{"compound": "elpasolite K2LiAlF6", "space_group": "Fm-3m", "method": "DFT (r2SCAN)", "V/N [Å3/atom]": 12.0, "expt.": "volume 12.06 Å³/atom (diffraction)"}